We ran DFT-PBEsol on VWO5 (space group C2/c) and found that its formation energy is -2.26 eV/atom. When CuZr (space group Cm) is calculated with DFT (r2SCAN), the density of states within about 0.2 eV of the Fermi level is 0.888 states/eV per atom. When NiCd3 (space group Pm-3m) is calculated with PET-OMat-S (machine-learned potential), the formation energy is 0.07 eV/atom. We ran hybrid DFT (HSE06) on LaCdPb (space group P6_3mc) (remark: doubtful) and found that its calculated band gap is 0.00 eV. We ran HSEsol on HgSnSTe (space group P4/mmm) (P = 2 GPa) and found that its calculated band gap is 0.00 eV. We ran DFT (r2SCAN) on MnInAl2 (space group I4/mmm) (remark: doubtful) and found that its orbital moment of the most magnetic element is 0.018 μB. We ran DFT (r2SCAN) on Cs3FeO4 (space group I4/mmm) and found that its largest spin moment on one atom is 3.063 μB. When YRu2Cd3 (space group P6/mmm) (P = 15 GPa) is calculated with DFT (LDA), the density of states within about 0.2 eV of the Fermi level is 0.887 states/eV per atom. When Fe5Si (space group P-3m1) (+1% biaxial strain parallel to (0001)) is calculated with PET-OMat-S (machine-learned potential), the volume is 11.3 Å³/atom. We ran DFT (r2SCAN) on Ti2Co5NiAl4 (space group I4/mmm) and found that its density of states within about 0.4 eV of the Fermi level is 0.671 states/eV per atom, its shear modulus (Hill average) is 75.93 GPa, its Young's modulus (Hill average) is 201.3 GPa, its elastic constant C11 is 341.5 GPa, its elastic constant C12 is 77.53 GPa and its elastic constant C13 is 153.0 GPa. When Ti2CoPt2CuAl2 (space group P-4m2) (under +4.5% shear between [001] and [100]) is calculated with DFT (LDA) (remark: not the ground state), the density of states within about 0.2 eV of the Fermi level is 0.724 states/eV per atom, the spin polarisation near the Fermi level is -18.05 % and the largest spin moment on one atom is 1.008 μB. When Cd2PbO4 (space group Pbam) is calculated with DFT (r2SCAN), the elastic Debye temperature is 312.7 K. When EuCu4P3 (space group P4/mmm) is calculated with DFT-PBEsol, the lattice constant a is 3.956 Å, the lattice constant c is 7.384 Å, the density is 7.172 g/cm³ and the mean distance to the nearest neighbour is 2.410 Å. Experiment gives EuCu4P3 (P4/mmm) a = 4.058, c = 7.44 Å (293 K, diffraction). We ran non-SCC DFTB+LJ (tight binding) on BNH2 (space group P4_32_12) (P = 2 GPa) (remark: doubtful) and found that its hole mass (harmonic mean over directions) is 7.239 m_e. We ran DFT (r2SCAN) on ZrAl3-type Pd3In (+1% biaxial strain parallel to (001)) and found that its volume is 16.1 Å³/atom. When HgCd4Se5 (space group I-4) is calculated with GW (G0W0@PBE), the calculated smallest direct gap is 0.888 eV. We ran r2SCAN+SOC on Ru3GaGe2 (space group P63/mmc) (remark: doubtful: it includes the strain energy of another functional's geometry) and found that its formation energy is 0.02 eV/atom. When CdBi2S4 (space group R-3m) is calculated with rev-vdW-DF2, the lowest optical phonon at the zone centre (negative if imaginary) is 35.34 cm⁻¹. When BaVO3 (space group Pm-3m) is calculated with DFT-PBEsol, the density of states within about 0.2 eV of the Fermi level is 0.339 states/eV per atom, the spin polarisation near the Fermi level is 11.53 % and the largest spin moment on one atom is 0.269 μB. When Sc4LaZn (space group Pmma) is calculated with DFT-PBEsol, the density of states within about 0.4 eV of the Fermi level is 1.724 states/eV per atom. We ran DFT (r2SCAN) on CaCo2Pb2 (space group I4/mmm) and found that its density of states within about 0.2 eV of the Fermi level is 0.460 states/eV per atom, its shear modulus (Hill average) is 27.45 GPa, its Young's modulus (Hill average) is 73.28 GPa, its elastic constant C11 is 107.4 GPa, its elastic constant C12 is 51.09 GPa and its elastic constant C13 is 58.69 GPa. When Te3Se4 (space group C2/m) is calculated with vdW-DF3-opt2, the volume is 29.8 Å³/atom. We ran PBEsol+DMFT on Ag3VSe4 (space group Ima2) and found that its largest lasting moment of a d shell in the paramagnet is 0.618 μB, its largest instantaneous moment of a d shell is 1.927 μB and its mass enhancement of the quasiparticles is 1.582. We ran SCAN+rVV10 on LaCsSe2 (space group R-3m) and found that its volume is 35.9 Å³/atom. We ran PET-OMat-S (machine-learned potential) on MnFeIr2Co2Ga2 (space group P-4m2) and found that its shear modulus (Hill average) is 69.68 GPa, its Young's modulus (Hill average) is 186.1 GPa, its elastic constant C11 is 314.9 GPa, its elastic constant C12 is 84.42 GPa, its elastic constant C13 is 166.9 GPa and its elastic constant C33 is 232.2 GPa. When TiCo5Al4 (space group P4/mmm) is calculated with DFT (LDA), the magnetic moment is 0.00 μB/atom. When FeCo3Au3 (space group Cm) (-1.5% strain applied along the [100] axis) is calculated with DFT-PBEsol, the volume is 13.5 Å³/atom. We ran vdW-DF-cx on TiTe2 (space group P6_3/mmc) and found that its calculated band gap is 0.00 eV. When TiTe2 (P-3m1) is measured, the band gap is 0 eV (metallic, no gap). We ran hybrid DFT (HSE06) on chalcopyrite AgGaSe2 (space group I-42d) (under +3.38% shear between [001] and [110]) (remark: doubtful: two programs disagree under PBEsol) and found that its extinction coefficient at 589 nm is 0.214. When VTaFe4 (space group F-43m) is calculated with DFT-PBEsol (remark: doubtful), the lowest optical phonon at the zone centre (negative if imaginary) is 124.5 cm⁻¹. When Ru5Pt4 (space group I4/mmm) (+3% strain applied along the [110] axis) is calculated with DFT (r2SCAN), the density of states within about 0.2 eV of the Fermi level is 0.861 states/eV per atom, the energy relative to the unstrained cell is 14.08 meV/atom and the uniaxial stress, positive in tension is 10.50 GPa. We ran revTPSS on TiSiO4 (space group I4_1/a) (under uniaxial strain of +4.5% in the [110] direction, other dimensions fixed) (remark: doubtful) and found that its electron effective mass is 3.69 m_e.